Simulation summary

* NaBi2SbO6 (Pa-3): r2SCAN+U density 7.13 g/cm³, formation energy ΔE_cp relative to the most competing phases 8 meV/atom
* VMn7Co4Zn2Ga2 (P-42m), (2 1 1) surface plane: DFT (r2SCAN) surface energy γ 2.13 J/m2
* ordered Cd0.5Zn0.5P2 (C2), (1 0 0) surface plane: DFT (r2SCAN) surface energy γ 0.64 J/m2
* MgNiO2 (I41/amd), temperature: 300: Boltzmann equation in r2SCAN+U r2SCAN+U BTE mode-averaged phonon linewidth normalized by frequency at 300 K 1.00 %, relative contribution of phonon coherences to the lattice thermal conductivity at 300 K (BTE, r2SCAN+U) 1.00 %
* Sc4Nb5C4N5 (P63mc): DFT (r2SCAN) net magnetic moment μ 0.00 μB per atom
* alpha-gadolinium molybdate: DFT (r2SCAN) cell volume per atom 13.8 Å3/atom [experimental value: volume = 13.74 Å³/atom (300 K, diffraction)]
* Sc2Mg6N (P-3m1): DFT (r2SCAN) shear modulus G 42 GPa, Young's modulus 100 GPa
* VCr2SiB5 (Pmm2), treated as non-magnetic: DFT (r2SCAN) formation energy from the elements -0.33 eV atom⁻¹
* yttrium tritelluride (P2_1/m): r2SCAN+rVV10, from the Fermi surface average unscreened plasma frequency 2.64 eV
* Rb2Si4O9 (P-1), temperature: 300: hybrid DFT (HSE06) c-axis lattice thermal conductivity at 300 K from the Boltzmann transport equation with HSE06 0.80 W/(m·K)
* Mn3Co3Ge2Si (P-62m): DFT (r2SCAN) density 7.45 g/cm³, formation energy ΔE_cp relative to the most competing phases -6 meV/atom, cohesive energy 4.37 eV atom⁻¹, D(E_F) 0.24 per eV per atom
* Cu9Sc5Se12 (P2): r2SCAN+rVV10 shear modulus G 34 GPa, Young's modulus 87 GPa
* ordered Mg0.25Cd0.75 (Pm-3m), (2 2 1) surface plane: DFT (r2SCAN) surface energy γ 0.58 J/m2
* Al2Te3 (Cmc21): DFT (r2SCAN) bulk modulus 27 GPa
* NaSiB3 (Pnma): DD-RSH-CAM computed E_g^dir − E_g (DD-RSH-CAM) 0.58 eV
* Ac4Mg3Cd5Al8 (P-4m2): DFT (r2SCAN) shear modulus G 43 GPa, Young's modulus 104 GPa